Calculated properties

Crystal & Symmetry & System & expt. & Method & Remark & Result \\
\hline
Sc2YInO6 & R3 & - & - & LDA & - & computed smallest direct gap 3.770 eV \\
Hf3InN4 & #221 & - & - & PBEsol & - & mean density of states in a window of roughly ±0.2 eV centred on E_F 0.310 states/eV per atom \\
TiWO5 & Amm2 & +2.4% biaxial strain in the (010) plane, other dimensions held & - & PET-OMAD-S (machine-learned potential) & - & strain energy E_s 21.93 meV per atom; ⟨σ_∥⟩ (tension positive) 10.78 GPa \\
tetrataenite (NiFe) & - & - & Fe0.5Ni0.5 (alloy, Fm-3m): saturation moment per atom = 1.65 μB (magnetisation) & PBE & - & net magnetization 1.63 μB/atom \\
TiHfCN & P4/mmm & - & - & PBE & - & a 3.182 Å; c-axis lattice parameter 4.409 Å; density ρ 9.385 g/cm3; mean distance to the closest neighbouring atom 2.205 Å \\
Mg2InGa3O8 & #166 & - & - & HSE06@PBE & - & computed smallest direct gap 4.289 eV \\
AuCd & #194 & on the lattice of AuSn & - & PBE & - & mean distance to the closest neighbouring atom 2.871 Å; Cd-site bond length averaged over the 6 nearest neighbours 2.914 Å \\
Ru2Co3Au3 & P4mm & +2% uniaxial strain along [100] & - & MACE-MPA-0 (machine-learned potential) & - & strain energy E_s 1.958 meV per atom; uniaxial stress (tension positive) 2.175 GPa \\
ordered Ge0.625Si0.375 & #8 & -3% uniaxial strain along [010], other dimensions held & - & PBE & - & mean distance to the closest neighbouring atom 2.397 Å; shortest Si–X distance (X in the first shell) 2.362 Å; longest center-to-vertex distance in the Si coordination polyhedron 2.446 Å \\
Nb6As5P & #5 & +1% biaxial strain in the (001) plane & - & PBE & - & strain energy E_s 3.840 meV per atom; ⟨σ_∥⟩ (tension positive) 3.602 GPa \\
ScHfFe4 & F-43m & - & - & PBEsol & - & atomic volume 13.6 A^3/atom \\
BaSrZrNbO6 & #216 & +1.6% biaxial strain in the (110) plane & - & LDA & - & mean density of states in a window of roughly ±0.2 eV centred on E_F 0.209 states/eV per atom \\
AuSbSSe & #38 & at 2 GPa & - & PBEsol & - & atomic volume 20.7 A^3/atom \\
SnPtSe4 & - & two-dimensional crystal, +1.5% biaxial strain in its plane & - & r2SCAN & - & computed VBM–CBM gap 1.16 eV \\
Ti3WIrCu5 & #38 & at 8 GPa & - & WC & - & mean density of states in a window of roughly ±0.2 eV centred on E_F 0.673 states/eV per atom \\
MnFePt6 & #225 & on the lattice of MnFeNi6 & - & PBE & - & bulk modulus 789 GPa \\
SiWSe5 & #107 & - & - & PBEsol & - & density ρ 3.478 g/cm3; mean distance to the closest neighbouring atom 2.414 Å; a 6.270 Å; c-axis lattice parameter 14.74 Å; Se-site bond length averaged over the 2 nearest neighbours 2.538 Å \\
Hf2Si2SO7 & Cm & +3.6% shear strain between [100] and [010] & - & MACE-MPA-0 (machine-learned potential) & - & strain energy E_s 2.218 meV per atom; shearing stress 1.573 GPa \\
Ba2Sn3 & Immm & +1.6% biaxial strain in the (010) plane & - & PBEsol & - & longest center-to-vertex distance in the Ba coordination polyhedron 4.311 Å; strain perpendicular to the (010) plane -1.247 % \\
PbCd5S2Se4 & #8 & +1.5% uniaxial strain along [010] & - & LDA & doubtful & hole effective mass (harmonic mean over directions) 0.856 mₑ \\
ordered Sc0.5In0.5N & #12 & - & - & PBEsol & - & lowest optical phonon frequency at Γ (imaginary shown as negative) 124.6 cm⁻¹ \\
Pd3NiGe2Si2 & Pm & - & - & rSCAN & doubtful: it includes the strain energy of another functional's geometry & formation energy per atom -0.40 eV atom⁻¹ \\
V2Ti2CN & #6 & - & - & MACE-MPA-0 (machine-learned potential) & - & formation energy per atom -0.88 eV atom⁻¹ \\
La2YLuO6 & P3m1 & - & - & PBEsol & - & formation energy per atom -3.56 eV atom⁻¹ \\